First-principles data

- Hg3STe2 (space group I-4m2), (100) surface, 4.5 Å film: N12-SX electron affinity 3.69 eV
- ZrRuIn (space group Cmcm), (001) surface, 11.0 Å film: r2SCAN+SOC density of states within about 0.2 eV of the Fermi level 0.852 states/eV per atom
- intermetallic Pt2Au (0001) surface (space group #164), thickness t = 7.0 Å: DFT-HSE06 (remark: doubtful: the k-mesh, or the interpolation on it, may be too coarse) density of states within about 0.2 eV of the Fermi level 0.419 states/eV per atom
- GaAl3PSb3 (space group #38), Se-on-P substitution, site fraction 1/4: mBJ calculated widest gap near the Fermi level 0.699 eV, calculated gap between filled and empty levels 0.000 eV
- yttrium iron aluminum silicide (Y3FeAl3Si2) (space group #189), Ni-on-Si substitution, site fraction 1/6: MACE-MPA-0 (machine-learned potential) substitution energy 0.89 eV
- CrSbS3 (space group Pnma), (001) surface, 12.5 Å film: DFT-PBEsol calculated band gap 0.28 eV [lab value: bulk CrSbS3 (Pnma): band gap 0.9 eV (resistivity against temperature)]
- hafnium tantalum selenide (HfTaSe) (space group #129), neutral Hf-site vacancy, 24-atom simulation cell, with respect to the elemental phases: TM (remark: doubtful: it includes the strain energy of another functional's geometry) formation energy 2.94 eV
- intermetallic TiNb3Al8 (space group #8): MACE-MPA-0 (machine-learned potential) formation energy -0.38 eV per atom